First-principles data

According to DFT (PBEsol), cobalt on a lattice site (Co_{Ru}) in face-centered cubic Ru (substitution level 1/27) has a lattice constant a of 3.758 Å, a mean distance from the doped site to its 12 nearest neighbours of 2.646 Å and a change in volume per atom of -0.822 %. In experiments on CuScO2 (P63/mmc), a = 3.223, c = 11.413 Å. At the DFT (PBE) level, hexagonal delafossite CuScO2 shows a lattice constant a of 3.249 Å and a lattice constant c of 11.46 Å. Experimentally, Ca2PbO4 (Pbam) has a = 5.836, b = 9.745, c = 3.381 Å (on the paper's own axes). At the DFT (PBE) level, Ca2PbO4 in Pbam shows a lattice constant a of 5.893 Å, a lattice constant b of 9.928 Å, a lattice constant c of 3.424 Å, a density of 5.825 g/cm³, a mean distance to the nearest neighbour of 2.251 Å and a mean distance from Pb to its 6 nearest neighbours of 2.238 Å. According to DFT (PBEsol), CdMnSeTe in Cm has a lattice constant a of 7.397 Å, a lattice constant b of 4.348 Å and a lattice constant c of 7.526 Å. Experimentally, SiO2 (P63/mmc) has a = 5, c = 8.26 Å (α-tridymite (hexagonal), high-temperature hexagonal form) and a density of 2.2 g/cm³ (high tridymite, high-temperature form). At the DFT (PBE) level, beta-tridymite SiO2 in P63/mmc shows a lattice constant a of 5.279 Å, a lattice constant c of 8.616 Å, a density of 1.919 g/cm³, a mean distance to the nearest neighbour of 1.616 Å and a mean distance from Si to its 4 nearest neighbours of 1.616 Å. At the PBE+D3(BJ) level, rhombohedral MoSSe in #160 (ε_biaxial = -3%, strain plane (0001) in the ordered-cell basis) shows a lattice constant a of 3.120 Å and a lattice constant c of 18.73 Å. At the PBE+D3(BJ) level, trigonal GaScO3 in #156 shows a lattice constant a of 3.199 Å, a lattice constant c of 6.691 Å, a density of 4.556 g/cm³, a mean distance to the nearest neighbour of 1.926 Å and a mean spacing of the layers of 6.691 Å. At the r²SCAN+D3(BJ) level, trigonal InGa3S4 in #156 shows a lattice constant a of 3.644 Å and a lattice constant c of 15.68 Å. At the DFT (PBEsol) level, hafnium at the scandium position (Hf_{Sc}) (site 1 of 2) in monoclinic Sc3In2N5 in #12 (substitution level 1/9) shows a lattice constant a of 10.62 Å, a lattice constant b of 3.228 Å, a lattice constant c of 7.898 Å, a mean distance from the doped site to its 6 nearest neighbours of 2.215 Å and a change in volume per atom of 0.224 %. According to DFT (PBE), rhombohedral In3AlO6 in #146 has a lattice constant a of 5.383 Å and a lattice constant c of 14.22 Å. According to DFT (PBE), In substituting for Cd (next to 4 Te) in ZnCd3Se2Te2 in P3m1 (1 in 12) has a lattice constant a of 4.456 Å, a lattice constant c of 14.74 Å, a mean distance from the doped site to its 4 nearest neighbours of 2.858 Å and a change in volume per atom of 0.884 %. According to DFT-LDA, tetragonal Hf2ZrTiO8 in #115 has a lattice constant a of 3.909 Å and a lattice constant c of 10.24 Å. According to rev-vdW-DF2, carbon at the nitrogen position (C_{N}) (site 4 of 4) in monoclinic InB5N6 in #8 (5.56% C substitution) has a lattice constant a of 4.521 Å, a lattice constant b of 7.693 Å, a lattice constant c of 6.541 Å, a mean distance from the doped site to its 3 nearest neighbours of 1.578 Å and a change in volume per atom of 1.179 %. At the DFT (PBE) level, W substituting for Ti in Hf2ZrTiN4 in P2/m (1 in 4) shows a lattice constant a of 5.507 Å, a lattice constant b of 3.181 Å, a lattice constant c of 5.509 Å, a mean distance from the doped site to its 6 nearest neighbours of 2.274 Å and a change in volume per atom of 0.099 %. According to DFT (PBEsol), Pb substituting for Bi in K3BiO3 in P213 (1 in 4) has a lattice constant a of 8.356 Å, a mean distance from the doped site to its 3 nearest neighbours of 2.111 Å and a change in volume per atom of 0.047 %. According to PBE+D3(BJ), Sn substituting for Pt in 1T-PtSe2 in P-3m1 (under +2.4% of biaxial strain in the (0001) plane, 1 in 9) has a lattice constant a of 3.862 Å, a lattice constant c of 4.799 Å, a mean distance from the doped site to its 6 nearest neighbours of 2.702 Å and a change in volume per atom of 2.646 %.